Experimentally, SiC (3C (zinc blende), F-43m) at ambient pressure has a highest zone-centre phonon of 797.5 cm⁻¹ (292 K, FTIR reflectance). GGA-PBEsol gives orthorhombic silicon carbide (Imm2) (at 15 GPa) (remark: without LO-TO splitting) a highest optical phonon frequency at Γ of 1013 1/cm.
GGA-PBEsol predicts that trigonal PtSi4C4Sn (P3m1) (ε_biax = +1.5% in the (11-20) plane, all other strains zero) (remark: without LO-TO splitting) has a highest optical phonon frequency at Γ of 855 1/cm.
PET-OMat-S (machine-learned potential) predicts that orthorhombic GaAlB2Sb4 (Pmm2) (remark: without LO-TO splitting) has a highest optical phonon frequency at Γ of 499 1/cm.
PET-OMat-S (machine-learned potential) gives monoclinic calcium niobium oxide Ca5NbO6 (C2/m) (remark: without LO-TO splitting) a highest optical phonon frequency at Γ of 429 1/cm.
GGA-PBEsol gives monoclinic Mg4VSbAs6 (Cm) (lattice parameters set to Mg4VPAs6 values) (remark: without LO-TO splitting) a highest optical phonon frequency at Γ of 363 1/cm.
HSE06 hybrid DFT gives hexagonal rubidium dichloroiodide (P6_3/mmc) (lattice parameters set to KICl2 values) (remark: without LO-TO splitting) a highest optical phonon frequency at Γ of 298 1/cm.
HISS predicts that Ni3Si (Fm-3m) (remark: without LO-TO splitting) has a highest optical phonon frequency at Γ of 320 1/cm.
r2SCAN meta-GGA gives monoclinic thallium magnesium copper sulfide TlMgCuS2 (P2/c) (at 1.5 GPa) (remark: without LO-TO splitting) a highest optical phonon frequency at Γ of 406 1/cm.
HSE06 hybrid DFT predicts that trigonal GaBP2 (P3m1) (biaxial ε∥ = +3%, (0001) plane) (remark: without LO-TO splitting) has a highest optical phonon frequency at Γ of 750 1/cm.
GGA-PBEsol gives monoclinic Cs3RbAuI2Cl (Pm) (remark: without LO-TO splitting) a highest optical phonon frequency at Γ of 104 1/cm.
PET-MAD-S 1.6 (machine-learned potential) predicts that tetragonal magnesium zinc tungsten nitride MgZn2WN4 (I-42m) (remark: without LO-TO splitting) has a highest optical phonon frequency at Γ of 843 1/cm.
GGA-PBEsol gives orthorhombic barium gallium telluride BaGa2Te4 (Cccm) (lattice parameters set to SrGa2Te4 values) (remark: without LO-TO splitting) a highest optical phonon frequency at Γ of 235 1/cm.